DFT results

Q: What does r2SCAN give for Ni2Th7O12 (space group I4/mmm)?
A: The shear modulus is 62 GPa and the Young's modulus is 166 GPa.

Q: What does r2SCAN give for CsOs16Si14Sb2 (space group Pmn21)?
A: The volume is 16.2 Å³ per atom.

Q: What does r2SCAN+rVV10 give for cubic Mg₄NiTe₄ (space group P4̄3m, cubic)?
A: The magnetic moment is 0.00 μB per atom.

Task: estimate the r2SCAN result for orthorhombic HfTi₃N (space group Pmn2₁, orthorhombic).
Answer: magnetic moment 0.00 μB per atom

Q: What does r2SCAN give for orthorhombic CoAl₃(001) surface (space group Pnma, orthorhombic) (spin-restricted) (remark: perhaps lowered by a distortion)?
A: The surface energy is 1.41 J/m².

Q: What does HSE06+D3 give for rhombohedral SrLaPTe (space group R3m, rhombohedral)?
A: The formation energy is -1.83 eV per atom.

Q: What does RPBE give for cubic IrInSb(111) surface (space group F4̄3m, cubic) (slab: large)?
A: The adsorption energy of C by RPBE is 3.14 eV, the adsorption energy of CH3 by RPBE is 0.92 eV and the adsorption energy of C less that of CH3 by RPBE is 2.22 eV.

Q: What does r2SCAN+rVV10 give for SrPb2S3 (space group C2/m)?
A: The theoretical least direct gap is 1.88 eV.

Task: estimate the r2SCAN+rVV10 result for the (0001) surface of Ca5SnS6 (space group P-3m1) (another cut) (remark: may be polar).
Answer: surface energy 2.04 J/m²

Task: estimate the r2SCAN+rVV10 result for tetragonal Zr₂Si₂TeSe (space group P4mm, tetragonal).
Answer: mean surface energy of the equilibrium shape 0.64 J/m², share of the equilibrium shape on its main form of face 70 %, flatness of the equilibrium shape 4.88, elongation of the equilibrium shape 1, sphericity of the equilibrium shape 0.63 and formation energy of a 5 nm particle -0.907 eV per atom

Task: estimate the r2SCAN result for hexagonal InGaO3 (space group P63/mmc).
Answer: volume 11.5 Å³ per atom
Experiment gives it a volume of 11.42 Å³/atom (diffraction).

Task: estimate the r2SCAN result for tetragonal HfNb₅Ge₆Sb₅Te (space group P4mm, tetragonal).
Answer: formation energy -0.41 eV per atom

Task: estimate the r2SCAN+rVV10 result for the (0001) surface of K4Zr3Se6 (space group R-3m).
Answer: surface energy 0.29 J/m²

Q: What does r2SCAN give for tetragonal Hf₅Pd₃ (space group P4/mmm, tetragonal)?
A: The theoretical band gap is 0.00 eV.

Task: estimate the PBEsol result for monoclinic MgTi₂B₆ (space group C2/m, monoclinic).
Answer: shear modulus 217 GPa and Young's modulus 489 GPa

Task: estimate the r2SCAN+U result for the (01-12) surface of Rh2Mo3O12 (space group R-3) (on: cation).
Answer: adsorption energy of H2O on a metal or metalloid ion -1.74 eV, adsorption energy of NH3 on a metal or metalloid ion -2.37 eV and adsorption energy of H2O on a metal or metalloid ion less that of NH3 0.63 eV

Task: estimate the r2SCAN+U result for monoclinic TiWO₅ (space group C2/m, monoclinic).
Answer: formation energy -2.60 eV per atom

Task: estimate the the study of adsorption in HSE06+D4 (starting from r2SCAN's structures) result for tetragonal Sc₄HfN₅(110) surface (space group I4/mmm, tetragonal).
Answer: adsorption energy of O by HSE06+D4 -0.29 eV

Task: estimate the r2SCAN result for rhombohedral KHf₃TaC₃S₂ (space group R3m, rhombohedral).
Answer: density 9.30 g/cm³, energy above competing phases 59 meV/atom, cohesive energy 6.90 eV/atom and states at Fermi level 0.11 per eV per atom

Q: What does HSE06 give for tetragonal BaF₂ (space group P4/nmm, tetragonal)?
A: The theoretical band gap is 8.42 eV.
In the lab, BaF2 (Fm-3m) shows a band gap of 10.5 eV.

Task: estimate the r2SCAN result for cubic CdIr₂Se₄(111) surface (space group Fd3̄m, cubic).
Answer: surface energy 0.95 J/m²

Task: estimate the r2SCAN+D4 result for monoclinic V₂W₃O₁₄ (space group Cm, monoclinic).
Answer: formation energy -2.35 eV per atom

Q: What does r2SCAN give for rhombohedral Ag₇Cr₄O₁₆ (space group R3̄m, rhombohedral)?
A: The magnetic moment is 0.00 μB per atom.

Q: What does r2SCAN give for monoclinic NaCdAlP₂ (space group P2/m, monoclinic)?
A: The shear modulus is 29 GPa and the Young's modulus is 72 GPa.